Formula	Space group	Case	Method	Remark	Result	experiment
CsMn2P2	I4/mmm	spins alternating (110) planes	LDA	-	near-Fermi-level density of states (DOS, window half-width ≈ 0.4 eV) 0.947 states/eV per atom; highest spin magnetic moment among all atomic sites 1.903 Bohr magnetons	CsMn2P2 (I4/mmm): ordered moment = 2.94 μB (for Mn, 3.5 K, neutron powder diffraction)
Nb2ZrMoO8	Pmm2	+1.5% uniaxial strain along [010]	revPBE	doubtful: the cells may be in different spin or electronic states, so their differences needn't come from the stated change	near-Fermi-level density of states (DOS, window half-width ≈ 0.4 eV) 0.575 states/eV per atom; spin polarization around the Fermi energy -12.91 %; highest spin magnetic moment among all atomic sites 1.101 Bohr magnetons	-